Computed values

HISS gives an isolated sheet of CuAlTe2 (copper aluminum telluride) (Pm) (2L) a theoretical smallest direct gap of 2.148 eV. In experiments on bulk CuAlTe2 (I-42d), the band gap is 2.06 eV.

r2SCAN+rVV10 predicts that the (110) surface of Ta-Mn-Al compound TaMn4Al3 (P4/mmm) (8.5 Å slab) has a surface energy of 1.94 J/m2.

DFT-r2SCAN gives the (001) surface of Ta-Ru compound Ta2Ru (I4/mmm) (9.7 Å slab) a mean distance to the nearest neighbour of 2.687 Å, a distance between the film's outermost nuclei of 7.803 Å and a shortest distance between two atoms of 2.653 Å.

DFT-r2SCAN predicts that tungsten-site tantalum (TaW) (site 1 of 2) in W3O8 (tungsten oxide) (P2/c) (dopant: Ta, 8.33%) (remark: doubtful: the average over energy may be far from the value at the Fermi level itself, and can even change the other way) has a density of states within about 0.4 eV of the Fermi level of 0.373 states/eV per atom.